First-principles data

crystal	symmetry	system	functional	remark	result	measured
calcium nitride chloride (Ca₂NCl)	P3̄m1, #164	O substitutional on N, on 1 of 9 sublattice sites	DFT (LDA)	-	calculated width of the largest electronic gap close to EF 2.123 eV; calculated energy gap between occupied and unoccupied states 0.000 eV	-
Li₂Mn₃NbO₈	C2/m, #12	-	DFT-r2SCAN	doubtful: the cell isn't fully relaxed	calculated width of the largest electronic gap close to EF 0.844 eV; calculated energy gap between occupied and unoccupied states 0.321 eV	-
ordered Ga₀.₄Al₀.₆As	Cm, #8	-	SCAN	-	calculated width of the largest electronic gap close to EF 1.357 eV; calculated energy gap between occupied and unoccupied states 1.357 eV	-
trigonal elemental selenium	P3₂21, #154	neutral Se vacancy, 27 atoms/cell	r2SCAN+D3(BJ)	-	calculated width of the largest electronic gap close to EF 0.450 eV; calculated energy gap between occupied and unoccupied states 0.333 eV	undoped Se (grey (trigonal), P3121): band gap = 1.8 eV
YSc₂InN₄	I4/mmm, #139	neutral missing Y atom, 32 atoms/cell	DFT-HSE06	-	calculated width of the largest electronic gap close to EF 0.657 eV; calculated energy gap between occupied and unoccupied states 0.000 eV; total spin moment per cell 3 Bohr magnetons; highest spin magnetic moment among all atomic sites 0.360 Bohr magnetons	-
GaAlGeO₅	Pc, #7	Sn substitutional on Ga (6-fold site), on 1 of 4 sublattice sites	DFT-PBE	-	calculated width of the largest electronic gap close to EF 2.301 eV; calculated energy gap between occupied and unoccupied states 0.000 eV	-
Sn3GeO8	Pmmm	Sb substituting for Sn (site 3 of 3), 1 in 6	PBE+D3(BJ)	-	calculated width of the largest electronic gap close to EF 0.311 eV; calculated energy gap between occupied and unoccupied states 0.000 eV	-
ordered Sc₀.₅Al₀.₅N	R3̄m, #166	-	HSEsol	-	calculated width of the largest electronic gap close to EF 1.868 eV; calculated energy gap between occupied and unoccupied states 1.868 eV	-
stishovite (silicon(IV) oxide)	P4₂/mnm, #136	-	DFT (LDA)	-	calculated width of the largest electronic gap close to EF 5.296 eV; calculated energy gap between occupied and unoccupied states 5.296 eV	optical gap = 8.75 eV (single crystal, 290 K, optical absorption threshold)
ordered In₀.₅Al₀.₅P₀.₅As₀.₅	P3m1, #156	neutral Al antisite on the In site, 36 atoms/cell	PBE0@PBE	-	calculated width of the largest electronic gap close to EF 2.525 eV; calculated energy gap between occupied and unoccupied states 2.525 eV	-
zirconium(IV) oxide (ZrO₂)	C2/m, #12	Y substitutional on Zr (site 2 of 2), Y doping level: 12.5%	HSE06@PBE	-	calculated width of the largest electronic gap close to EF 4.599 eV; calculated energy gap between occupied and unoccupied states 1.655 eV; total spin moment per cell 1 Bohr magnetons; highest spin magnetic moment among all atomic sites 0.294 Bohr magnetons	undoped ZrO2 (phase not stated): band gap = 5.8 eV (indirect)
ordered In₀.₁₂₅Ga₀.₆₂₅Al₀.₂₅N	I4̄m2, #119	neutral Al antisite on the Ga site (site 1 of 2), 32 atoms/cell	DFT (LDA)	-	calculated width of the largest electronic gap close to EF 2.017 eV; calculated energy gap between occupied and unoccupied states 2.017 eV	-
ordered In₀.₅Ga₀.₅S₀.₂₅Te₀.₇₅	P3m1, #156	-	r2SCAN+D3(BJ)	-	calculated width of the largest electronic gap close to EF 0.646 eV; calculated energy gap between occupied and unoccupied states 0.646 eV	-
ordered Ge₁.₅Si₁.₅N₄	P6̄, #174	neutral missing N atom (next to 3 Si), 28 atoms/cell	HSEsol	-	calculated width of the largest electronic gap close to EF 2.949 eV; calculated energy gap between occupied and unoccupied states 0.000 eV; highest spin magnetic moment among all atomic sites 0.105 Bohr magnetons	-
SnGeSeTe	R3m	Br substituting for Te, 1 in 7	RPBE	-	calculated width of the largest electronic gap close to EF 0.454 eV; calculated energy gap between occupied and unoccupied states 0.000 eV	-
MoWTe4	P-6m2	-	optB88-vdW	-	calculated width of the largest electronic gap close to EF 0.758 eV; calculated energy gap between occupied and unoccupied states 0.758 eV	-
alpha-gallium(III) fluoride	-	neutral interstitial H atom, 32 atoms/cell	DFT-PBE	-	calculated width of the largest electronic gap close to EF 4.244 eV; calculated energy gap between occupied and unoccupied states 0.000 eV	undoped GaF3 (rhombohedral, R-3c): band gap = 9.6 eV
K₂Sb₂ZrS₆	P3̄, #147	-	HSE06@PBE	-	calculated width of the largest electronic gap close to EF 2.606 eV; calculated energy gap between occupied and unoccupied states 2.606 eV	-
Cd2MgZnTe4	I-4	Au substituting for Cd (site 2 of 2), 1 in 8	DFT-PBE	-	calculated width of the largest electronic gap close to EF 0.878 eV; calculated energy gap between occupied and unoccupied states 0.000 eV	-
Hf₂ZrSnO₈	Pmmm, #47	neutral missing O atom (next to 2 Hf and 1 Zr), 24 atoms/cell	DFT-PBEsol	-	calculated width of the largest electronic gap close to EF 2.063 eV; calculated energy gap between occupied and unoccupied states 0.000 eV	-
In₂GaP₃	Imm2, #44	neutral missing P atom (next to 2 Ga and 2 In), 30 atoms/cell	DFT (LDA)	-	calculated width of the largest electronic gap close to EF 0.794 eV; calculated energy gap between occupied and unoccupied states 0.000 eV	-
lithium chromite (LiCrO₂)	C2/m, #12	N substitutional on O, on 1 of 16 sublattice sites	r2SCAN0	doubtful	calculated width of the largest electronic gap close to EF 3.043 eV	-
ordered Ga₀.₈Al₀.₂P₀.₂As₀.₈	Cm, #8	-	HSE06@PBE	-	calculated width of the largest electronic gap close to EF 1.279 eV; calculated energy gap between occupied and unoccupied states 1.279 eV	-
SnSbPS₆	R3, #146	-	HSEsol	-	calculated width of the largest electronic gap close to EF 1.505 eV; calculated energy gap between occupied and unoccupied states 1.505 eV	-